Calculated properties

## tetragonal cadmium indium selenide [No. 87]
DD-r²SCANH results
computed E_g^dir: 2.352 eV
experimental value: CdIn2Se4 (pseudocubic, P-42m): smallest direct gap = 1.72 eV (300 K, optical)

## InGaP2 [Cm]
evGW0@PBEsol results
computed E_g^dir: 1.751 eV
experimental value: InGaP2 (alloy, F-43m): band gap = 1.9 eV (295 K)

## Ga4TeSeS2 [Cm], +1% biaxial strain in the (100) plane
HSE06+D3(BJ) results
computed E_g^dir: 1.462 eV
total energy per atom referenced to zero strain: 1.798 meV/atom
avg. in-plane stress (+ = tension): 1.184 GPa

## cubic barium lutetium tantalate [No. 225]
DD-r²SCANH results
remark: doubtful: the cell's symmetry or starting geometry may have kept it from a lower structure
computed E_g^dir: 6.016 eV

## triclinic AlBr2I [No. 2]
r²SCAN results
computed E_g^dir: 4.204 eV

## triclinic Al3GaO4 [No. 1], +2.4% [001] uniaxial strain, lateral dimensions fixed
GW (G0W0 from HSE06) results
computed E_g^dir: 4.708 eV

## Hg3Se2Te [C222]
LC-ωPBE results
computed E_g^dir: 3.742 eV

## rhombohedral In4Se3S [No. 160], -0.5% [11-20] uniaxial strain
optB88-vdW results
computed E_g^dir: 0.435 eV

## YNbO4 [I41/amd], +4.5% shear strain between [100] and [001]
B1WC results
computed E_g^dir: 5.535 eV
experimental value: unstrained YNbO4 (monoclinic fergusonite, C2/c): band gap = 4.56 eV (powder, 300 K, diffuse reflectance)

## 4H-zinc(II) sulfide, pressure: 5 GPa
LDA results
computed E_g^dir: 2.432 eV
experimental value: ZnS (4H, P63mc) at ambient pressure: band gap = 3.85 eV

## trigonal WMo2S5Te [No. 156], under biaxial strain of +0.5% in the (0001) plane
GFN1-xTB (tight binding) results
remark: doubtful: it relaxed to a cell whose proportions differ from the given one's by over 8%
computed E_g^dir: 0.627 eV

## rutile germanium oxide, +2% [110] uniaxial strain, lateral dimensions fixed
B3LYP results
computed E_g^dir: 3.737 eV
experimental value: unstrained GeO2 (rutile, P42/mnm): band gap = 4.68 eV

## rhombohedral TaNS [No. 166]
HSE06+D3(BJ) results
computed E_g^dir: 1.513 eV

## trigonal SnSi3 [No. 156], (0001) biaxial strain, ε_∥ = +1.5%, ε_⊥ = 0
B1WC results
computed E_g^dir: 0.679 eV

## orthorhombic Sc3InN4 [No. 65]
TASK results
computed E_g^dir: 1.636 eV

## tetragonal CuInGeS4 [No. 82]
DD-RSH-CAM results
computed E_g^dir: 2.994 eV

## orthorhombic indium niobate [No. 30]
DD-PBE0 results
computed E_g^dir: 5.306 eV

## triclinic AgZn3InS5 [No. 1]
TM results
computed E_g^dir: 1.411 eV

## monoclinic silver(I) carbonate, pressure: 2.5 GPa
HSE06 results
computed E_g^dir: 2.776 eV

## RbLiCaTe2 [I-4m2]
PBEsol results
computed E_g^dir: 2.508 eV

## CdScAsSe [R3m], on the lattice of CdYAsSe
LDA results
computed E_g^dir: 1.567 eV

## hexagonal Ca4N2ClI [No. 187], -3% [11-20] uniaxial strain
GW (G0W0 from r²SCAN) results
computed E_g^dir: 3.810 eV

## rhombohedral Sr4As2HBr [No. 166]
PBEsol results
computed E_g^dir: 1.527 eV

## ZrSe2 [R-3m]
TPSS results
computed E_g^dir: 1.157 eV
experimental value: ZrSe2 (P-3m1): smallest direct gap = 1.61 eV